Computed values

AuAgSn3 (C2)
functional: MACE-MPA-0 (machine-learned potential)
heat of formation: -0.05 eV/atom

beta-tin Si (No. 141), -1.2% axial strain in the [110] direction
functional: DFT (PBEsol)
avg. transverse strain ε_T: 0.287 %

ordered Cd0.75Zn0.25S0.75Se0.25 (No. 160)
functional: DFT (PBEsol)
remark: doubtful
average electronic part of the relative permittivity: 6.740

HfBa3O5 (No. 140)
functional: DFT (LDA)
c33: 138.4 GPa
c44: 41.74 GPa

CaGa2SnO6 (R-3), at 3 GPa
functional: DFT (r2SCAN)
electron effective mass m*: 0.36 m_0

wurtzite AlSb (P63mc)
functional: DFT (LDA)
remark: doubtful
average electronic part of the relative permittivity: 11.59
lab value: AlSb (F-43m): electronic permittivity 10.24 (300 K)

NbHfO4 (No. 7)
functional: DFT (PBEsol)
N(E) within ~0.4 eV of E_F: 0.403 states/eV per atom

ordered GaSe0.25S0.75 (No. 156), at p = 4 GPa
functional: PBE+D3(BJ)
relative change in volume ΔV/V_0: -8.418 %

Sb3B5N8 (No. 156), at the lattice parameters of Al3B5N8
functional: DFT (r2SCAN)
N(E) within ~0.4 eV of E_F: 0.090 states/eV per atom

wurtzite LiCl, at p = 4 GPa
functional: GW (G₀W₀@PBE)
theoretical min. direct gap: 9.166 eV
lab value: LiCl (Fm-3m) at ambient pressure: band gap 9.4 eV

Hf2Ba2P3Br3 (No. 187), at the lattice parameters of Ba2Hf2P3Cl3
functional: DFT (PBEsol)
N(E) within ~0.2 eV of E_F: 0.273 states/eV per atom

NbSe2, sheet, uniaxial strain of +2% parallel to the shortest primitive vector
functional: DFT (PBEsol)
workfunction: 5.60 eV

BaCo2AsPO8 (R3), -3% biaxial strain in the (0001) plane
functional: PET-OMat-S (machine-learned potential)
energy relative to the unstrained structure: 14.63 meV/atom
half-trace of the in-plane stress tensor (compression negative): -6.014 GPa

ordered Zr0.5Ti0.5O2 (No. 65), biaxially strained by -0.8% in the (100) plane
functional: DFT (PBEsol)
unit cell dimension a: 6.667 angstrom
lattice constant b: 6.653 angstrom
lattice parameter c: 3.083 angstrom
D_calc: 4.933 g/cc
nearest-neighbor distance averaged over all atoms: 1.982 angstrom
min. Ti–1NN distance: 1.956 angstrom
lab value: unstrained Zr0.5Ti0.5O2 (orthorhombic, Pbcn): density 5.15 g/cm³ (theoretical density from unit cell)

ordered Cd0.5Zn0.5Cl2 (No. 82)
functional: DFT (PBE)
heat of formation: -1.13 eV/atom

NiRu3Si8 (No. 65)
functional: DFT (LDA)
N(E) within ~0.4 eV of E_F: 0.451 states/eV per atom